{"compound": "sodium yttrium fluoride (NaYF₄)", "space_group": "R3̄m, rhombohedral", "method": "rev-vdW-DF2", "calculated band gap [eV]": 6.6}
{"compound": "platinum diselenide (PtSe₂)", "system": "2D sheet", "method": "HSE03", "calculated band gap [eV]": 1.8}
{"compound": "MoWSi₂O₈", "space_group": "Immm, orthorhombic", "method": "DFT (PBE)", "calculated band gap [eV]": 0.0}
{"compound": "Si₆Ge₂CSn₃", "space_group": "Cm, monoclinic", "method": "rev-vdW-DF2", "calculated band gap [eV]": 0.0}
{"compound": "wurtzite ZnTe", "space_group": "P63mc", "method": "DFT (PBE)", "calculated band gap [eV]": 1.4, "observed": "ZnTe (P63mc): band gap 2.3 eV (nanostructure, micro-photoluminescence of single nanowires at room temperature)"}
{"compound": "LaAsI₆", "space_group": "R3, rhombohedral", "method": "DFT (LDA)", "calculated band gap [eV]": 2.4}
{"compound": "CsTlClBr(110) surface", "space_group": "P4mm, tetragonal", "system": "slab thickness = 6.9 Å", "method": "HSE06@PBE", "calculated band gap [eV]": 4.5}
{"compound": "Sn₂S₃Se", "space_group": "P1, triclinic", "method": "PBE0@PBE", "calculated band gap [eV]": 3.4}
{"compound": "GaAl₄AsSb₄(010) surface", "space_group": "P1, triclinic", "system": "slab thickness = 4.3 Å", "method": "HSE06@PBE", "calculated band gap [eV]": 2.1}
{"compound": "zirconium(IV) sulfide (ZrS₂)", "space_group": "P2₁/c, monoclinic", "system": "(001) face, slab thickness = 9.3 Å", "method": "HSE06@PBE", "calculated band gap [eV]": 2.1, "observed": "bulk ZrS2 (1T, P-3m1): band gap 1.68 eV"}
{"compound": "trigonal LN", "method": "DFT (PBEsol)", "remark": "doubtful", "calculated band gap [eV]": 3.5, "observed": "optical gap 3.78 eV (single crystal, indirect, non-reduced crystal, optical absorption)"}
{"compound": "karrooite (magnesium dititanate)", "method": "DFT (PBEsol)", "calculated band gap [eV]": 2.7, "observed": "band gap 3.4 eV (pseudobrookite)"}
{"compound": "3C-silicon carbide(110) surface", "system": "9.2-Å-thick slab passivated with hydrogen", "method": "DFT (LDA)", "calculated band gap [eV]": 2.0, "observed": "bulk SiC (3C, F-43m): band gap 2.36 eV (300 K)"}
{"compound": "CdZnO₂", "space_group": "Pmc2₁, orthorhombic", "method": "MS2", "remark": "doubtful: the gap is so narrow that the bands may be crossed or inverted", "calculated band gap [eV]": 0.1}
{"compound": "alpha-tin monoselenide", "system": "2D sheet, thickness 1 layer", "method": "hybrid DFT (HSE06)", "remark": "doubtful", "calculated band gap [eV]": 1.5, "observed": "SnSe (alpha phase, Pnma): band gap 1.4 eV (few layers, film, 6 layers, 4.2 K, scanning tunneling spectroscopy)"}
{"compound": "CaH2O2", "space_group": "P-3m1", "system": "sheet, 4 layers", "method": "HSE06@PBE", "calculated band gap [eV]": 5.3}
{"compound": "HfSnSe4", "space_group": "Pc", "method": "hybrid DFT (HSE06)", "remark": "doubtful: the step to a band edge, which was taken from another method's bands, may not hold here", "calculated band gap [eV]": 0.0}
{"compound": "delafossite InCuO₂", "method": "DFT (PBEsol)", "calculated band gap [eV]": 0.4}
{"compound": "lonsdaleite (carbon)", "system": "(0001) face, 12.5-Å-thick slab passivated with hydrogen", "method": "DFT (PBEsol)", "calculated band gap [eV]": 2.4, "observed": "bulk C (diamond, Fd-3m): band gap 5.4 eV (0 K)"}
{"compound": "zirconium(IV) chloride (ZrCl₄)", "space_group": "P2/c, monoclinic", "method": "HSE06@PBE", "calculated band gap [eV]": 5.2}
{"compound": "Tl", "space_group": "Im-3m", "system": "(111) surface, 16.1 Å film", "method": "DFT (PBEsol)", "calculated band gap [eV]": 0.0, "observed": "bulk Tl (P63/mmc): band gap 0 eV (a metal, no gap)"}
{"compound": "InAlN₂", "space_group": "R3m, rhombohedral", "method": "HSE06@PBE", "calculated band gap [eV]": 1.9, "observed": "Al0.5In0.5N (alloy, wurtzite, P63mc): optical gap 2.56 eV (film, sputtered on sapphire, degenerate n-type 10^20-10^21 cm-3, Burstein-Moss shifted)"}
{"compound": "monoclinic AlGaO₃", "space_group": "C2/m, monoclinic", "method": "HSE06@PBE", "calculated band gap [eV]": 5.1, "observed": "AlGaO3 (alloy, R-3c): band gap 6.45 eV (film, XPS energy-loss onset)"}
{"compound": "SrTi₂B₂O₇", "space_group": "R32, rhombohedral", "method": "DFT (PBE)", "calculated band gap [eV]": 0.3}
{"compound": "SrCa3Hg2Sn2", "space_group": "P-4m2", "method": "HSE06@PBE", "calculated band gap [eV]": 0.3}
{"compound": "rock-salt strontia", "method": "PBE+SOC", "calculated band gap [eV]": 3.3, "observed": "band gap 5.8 eV"}
{"compound": "Cu₂HfZr₃", "space_group": "Cm, monoclinic", "method": "DFT (r2SCAN)", "calculated band gap [eV]": 0.0}
{"compound": "NbW₂Mo(010) surface", "space_group": "Imm2, orthorhombic", "system": "slab thickness = 4.5 Å", "method": "DFT (PBEsol)", "calculated band gap [eV]": 0.0}
{"compound": "wurtzite zinc sulphide(112̄0) surface", "system": "slab thickness = 5.8 Å", "method": "PBE+D3", "calculated band gap [eV]": 2.8, "observed": "bulk ZnS (2H, P63mc): band gap 3.91 eV (2 K, gap at Gamma)"}
{"compound": "Ga₂Al₂As₃P", "space_group": "Fmm2, orthorhombic", "method": "HSE06@PBE", "calculated band gap [eV]": 1.8}
{"compound": "K3MgCd2F9", "space_group": "P-3m1", "method": "DFT (PBEsol)", "calculated band gap [eV]": 4.0}
{"compound": "LaCu₂InO₄(010) surface", "space_group": "C2/m, monoclinic", "system": "slab thickness = 7.3 Å", "method": "DFT (r2SCAN)", "calculated band gap [eV]": 1.7}